{"formula": "PbGe3Si2N8", "sg": "Pm", "case": "ε_[010] = -1.2%, uniaxial", "xc": "PW91", "remark": "doubtful", "hole effective mass mh* harmonically averaged over directions [m_0]": 7.569}
{"formula": "Mg2AuIn", "sg": "Pmm2", "case": "+2% (010) biaxial strain", "xc": "WC", "calculated energy band gap [eV]": 0.0}
{"formula": "Al4GaP4Sb", "sg": "Cm", "xc": "HSE06@PBE", "calculated lowest direct band-gap energy E_dir [eV]": 1.345}
{"formula": "VZrTi2Si8", "sg": "Amm2", "xc": "PET-MAD-S 1.6 (machine-learned potential)", "atomic volume [Å³/atom]": 14}
{"formula": "Hf3Ta3BC5", "sg": "Cm", "xc": "DFT (PBEsol)", "shortest C–neighbor distance in the first coordination shell [Å]": 2.226, "largest C–ligand distance in the first coordination shell [Å]": 2.310}
{"formula": "Zn2STe", "sg": "R3m", "xc": "DFT (PBEsol)", "atomic volume [Å³/atom]": 23}
{"formula": "rock-salt CsCl", "sg": "Fm-3m", "xc": "DFT (PBEsol)", "atomic volume [Å³/atom]": 41, "experimental value": "volume 43.24 Å³/atom (diffraction)"}
{"formula": "ZnO", "sg": "P42/mnm", "case": "ε_[001] = +2%, uniaxial", "xc": "DFT (PBE)", "remark": "without LO-TO splitting", "ω_max(Γ) [cm-1]": 541, "experimental value": "ZnO (P63mc): highest zone-centre phonon 552 cm⁻¹ (the silent B1 mode, at 10 K, by inelastic neutron scattering, on a single crystal)"}
{"formula": "LaTa3O9", "sg": "C2/m", "case": "ε_[010] = +2%, uniaxial", "xc": "PBE0@PBE", "calculated energy band gap [eV]": 4.8, "experimental value": "unstrained LaTa3O9 (perovskite): band gap 3.87 eV"}
{"formula": "Ba2PCl", "sg": "R-3m", "case": "+3% (10-10) biaxial strain", "xc": "DFT (PBEsol)", "remark": "doubtful", "ε(0)": 19}
{"formula": "hexagonal antiperovskite LiBa3N", "xc": "optB88-vdW", "density of electronic states g(E) within roughly 0.2 eV on either side of the Fermi level [states/eV per atom]": 0.676}
{"formula": "Ga3Al3As5Sb", "sg": "P3m1", "xc": "HSE06 hybrid DFT", "calculated energy band gap [eV]": 0.5}
{"formula": "Ca3GeO", "sg": "Pm-3m", "case": "constrained to the Ca3PbO lattice", "xc": "DFT (PBEsol)", "remark": "doubtful: the gap is so narrow that the bands may be crossed or inverted", "calculated lowest direct band-gap energy E_dir [eV]": 0.028, "experimental value": "Ca3GeO (Imma): optical gap 0.8 eV (from a Tauc plot for a direct gap, at room temperature, by diffuse reflectance, on a pressed powder)"}
{"formula": "Ta3Ge4Si2", "sg": "C222", "case": "+2% uniaxial strain along [001]", "xc": "r2SCAN meta-GGA", "largest Ta–ligand distance in the first coordination shell [Å]": 2.888, "mean strain normal to the load axis [%]": -0.369}
{"formula": "alpha-quartz SiO2", "sg": "P3221", "xc": "DFT (PBEsol)", "calculated energy band gap [eV]": 5.6, "experimental value": "band gap 8.9 eV (α-quartz)"}
{"formula": "WMoGe2Si2", "sg": "Cm", "case": "-1.2% (010) biaxial strain", "xc": "DFT (PBEsol)", "atomic volume [Å³/atom]": 14}
{"formula": "Na4Au3", "sg": "Cmmm", "xc": "MACE-MPA-0 (machine-learned potential)", "VRH shear modulus G [GPa]": 9.33, "Young's modulus (Voigt–Reuss–Hill average) [GPa]": 24.63}
{"formula": "ScPbPCl2", "sg": "P-6m2", "xc": "r2SCAN+rVV10", "heat of formation [eV per atom]": -0.9}
{"formula": "Li3Pb", "sg": "Fm-3m", "case": "constrained to the Li3Ga lattice", "xc": "MACE-MPA-0 (machine-learned potential)", "longitudinal acoustic velocity (polycrystalline average) [km s⁻¹]": 3.269, "transverse elastic wave velocity in the polycrystal [km s⁻¹]": 1.851, "θD from elastic constants [K]": 241.9}
{"formula": "zinc-blende PbTe", "xc": "SevenNet-l3i5 (machine-learned potential)", "atomic volume [Å³/atom]": 49, "experimental value": "PbTe (Fm-3m): volume 33.61 Å³/atom (298 K, diffraction)"}
{"formula": "Co8Ge5Si3", "sg": "R3", "case": "under an applied pressure of 6 GPa", "xc": "revPBE", "density of electronic states g(E) within roughly 0.4 eV on either side of the Fermi level [states/eV per atom]": 0.427}
{"formula": "Ti3Nb2CN4", "sg": "R3m", "case": "ε_[0001] = -1%, uniaxial", "xc": "DFT (PBEsol)", "length of lattice vector a [Å]": 3.027, "c [Å]": 37.32, "density [g/cm^3]": 6.686, "mean distance to the closest neighbouring atom [Å]": 2.134, "shortest N–neighbor distance in the first coordination shell [Å]": 2.096, "largest N–ligand distance in the first coordination shell [Å]": 2.188}
{"formula": "SnGeO4", "sg": "Cmmm", "xc": "r2SCAN meta-GGA", "calculated energy band gap [eV]": 1.3}
{"formula": "AuTe2I", "sg": "Pmma", "case": "+3% biaxial strain in the (010) plane", "xc": "DFT (PBEsol)", "atomic volume [Å³/atom]": 31, "experimental value": "unstrained AuTe2I (Pmma): volume 30.24 Å³/atom (diffraction)"}